[DFT (LDA)] antifluorite K₂Se (Fm3̄m), -1.5% isotropic strain within the (001) plane: energy difference ΔE with respect to the unstrained lattice = 1.836 meV/atom, average of the two in-plane principal stresses (tension taken as positive) = -0.569 GPa
[DFT (PBE)] Fe1 Ni1 (Pm3̄m) (remark: doubtful: the cell is unstable against strain in DFT): elastic constant C11 = 119.7 GPa, elastic constant C12 = 203.5 GPa, elastic constant C44 = 81.63 GPa
[DFT (PBE)] gupeiite (Fe₃Si) (remark: doubtful: it includes the strain energy of another functional's geometry): heat of formation = -0.27 eV atom⁻¹; vs observed: formation enthalpy -93.8 kJ/mol (298 K)
[DFT (PBEsol)] C2 Hf3 N3 Si1 Zr3 (Cm): calculated electronic band gap = 0.00 eV
[PBE+D2] AlN (P63/mmc): V/N = 14.5 A^3/atom; vs observed: AlN (P63mc): volume 10.43 Å³/atom (diffraction)
[DFT (PBEsol)] D019 Ti₃Al, sheared by +3.6% between the [0001] and [11̄00] axes: lowest optical-branch frequency at the BZ center (negative for an imaginary mode) = 141.4 cm⁻¹
[PBE+D3(BJ)] W4S7Se (Pm), -0.5% uniaxial strain along [010]: a = 5.490 Å, lattice constant b = 3.152 Å, c-axis length = 12.24 Å, mass density = 8.146 g/cm3, mean NN distance = 2.416 Å, shortest Se–X distance (X in the first shell) = 2.524 Å
[PET-OMat-S (machine-learned potential)] Ir1 Si2 Ti1 (Pmn2₁) (remark: without LO-TO splitting): highest phonon wavenumber at q = 0 (without LO–TO splitting) = 406 cm⁻¹
[DFT (PBEsol)] Cl3 Lu1 (P6₃/m), in the LaCl₃ lattice: static dielectric constant ε_0 = 19.4
[PET-OMat-S (machine-learned potential)] ordered W₀.₇₅Mo₀.₂₅O₃ (I4mm), -0.75% isotropic strain within the (100) plane: energy difference ΔE with respect to the unstrained lattice = 2.434 meV/atom, average of the two in-plane principal stresses (tension taken as positive) = -3.732 GPa
[DFT (PBEsol)] Fe6 Pd1 Pt1 (P4/mmm): heat of formation = 0.03 eV atom⁻¹
[PET-OMat-S (machine-learned potential)] Al2 Ga1 In3 Sb6 (P3m1), -1.5% isotropic strain within the (112̄0) plane: energy difference ΔE with respect to the unstrained lattice = 3.891 meV/atom, average of the two in-plane principal stresses (tension taken as positive) = -1.258 GPa
[DFT (r2SCAN)] B2 Hf1 (P6/mmm), in the AlB₂ lattice (remark: without LO-TO splitting): highest phonon wavenumber at q = 0 (without LO–TO splitting) = 991 cm⁻¹
[PBE+D3(BJ)] Bi1 Sb1 Se2 (P3m1), in the BiSbTe₂ lattice: mean NN distance = 2.945 Å, mean distance between the Se site and its first-shell neighbors = 3.092 Å
[r2SCAN+SOC] Mo1 S1 Se3 Sn1, sheet: calculated electronic band gap = 0.00 eV
[DFT (PBE)] Cu2 Pd1 Sn1 (P6̄m2), in the Cu₂SnBi lattice: near-Fermi-level density of states (DOS, window half-width ≈ 0.2 eV) = 0.504 states/eV per atom, orientationally averaged unscreened plasma frequency = 5.992 eV, in-plane Drude plasma frequency = 6.095 eV, Drude ħω_p (c-axis component) = 5.781 eV, ρ × λ (directional average) = 10.49 10⁻¹⁶ Ω m², in-plane ρ_0 × λ (⊥ c) = 10.04 10⁻¹⁶ Ω m²
[DFT (PBE)] ordered TiSi₀.₅Ge₀.₅ (Pmmm), -1.5% isotropic strain within the (001) plane (remark: doubtful): energy difference ΔE with respect to the unstrained lattice = 4.909 meV/atom
[DFT (r2SCAN)] fluorite-type LuH2 (Fm-3m): V/N = 10.4 A^3/atom; vs observed: volume 10.62 Å³/atom (diffraction)
[DFT (PBE)] Co1 Fe1 Ni1 (I4mm), under 16 GPa: total magnetic moment per atom = 1.56 μ_B/atom; vs observed: Fe0.3333Co0.3333Ni0.3333 (alloy, Fm-3m) at ambient pressure: saturation moment per atom 1.7 μB (5 K, SQUID magnetometry)
[HSEsol] ordered Ga₀.₈Al₀.₂As (I4̄m2), in the Ga₄AlP₅ lattice: calculated electronic band gap = 1.81 eV; vs observed: Ga0.8Al0.2As (alloy, F-43m): band gap 1.76 eV (film, low temperature, -400 mV bias, photocurrent onset)
[SCAN] ordered MnTe₀.₅Se₀.₅ (P3m1) (remark: doubtful: it includes the strain energy of another functional's geometry): heat of formation = -0.60 eV atom⁻¹
[DFT (PBEsol)] 1T-RhTe₂ (P3̄m1), +1.2% isotropic strain within the (0001) plane: lowest optical-branch frequency at the BZ center (negative for an imaginary mode) = 114.0 cm⁻¹
[DFT (PBE)] Cd1 Mn1 S1 Se1 (R3m) (remark: not the ground state; doubtful: it includes the strain energy of another functional's geometry): heat of formation = -0.42 eV atom⁻¹
[DFT (PBEsol)] ordered InAs₀.₄Sb₀.₆ (R3m): V/N = 32.0 A^3/atom
[DFT (PBE)] Al1 Ga1 In2 N4 (P3m1): CBM effective mass = 0.09 m_0
[DFT (PBEsol)] Ag3As (Pmm2), +2% biaxial strain in the (001) plane: V/N = 17.4 A^3/atom
[DFT (LDA)] Mo1 N1 Ti1 (I4̄m2), +2% axial strain along [001] at fixed cross-section: near-Fermi-level density of states (DOS, window half-width ≈ 0.2 eV) = 0.549 states/eV per atom, energy difference ΔE with respect to the unstrained lattice = 4.618 meV/atom, uniaxial normal stress (compression negative) = 6.022 GPa
[PBE+U] Na2Mn2Sb2O7 (P-3m1): V/N = 18.7 A^3/atom
[DFT (PBEsol)] Co1 Se1 (P6₃/mmc): mass density = 8.217 g/cm3, mean NN distance = 2.415 Å, a = 3.551 Å, c-axis length = 5.102 Å, mean bond length between the Se site and its 6 nearest neighbours = 2.415 Å; vs observed: density 7.65 g/cm³ (NiAs type), a = 3.62, c = 5.286 Å (NiAs type, 298 K)
[DFT (LDA)] Pb6 S1 Se4 Te1 (P6̄m2) (remark: doubtful: it includes the strain energy of another functional's geometry): heat of formation = -0.33 eV atom⁻¹
[PET-MAD-S 1.6+D3(BJ) (machine-learned potential)] Be1 Cd1 S1 Se1 (R3m): V/N = 20.7 A^3/atom
[SevenNet-l3i5+D3(BJ) (machine-learned potential)] Ni1 P4 Si3 (I4̄2m), +1.5% isotropic strain within the (110) plane: energy difference ΔE with respect to the unstrained lattice = 2.981 meV/atom, average of the two in-plane principal stresses (tension taken as positive) = 1.912 GPa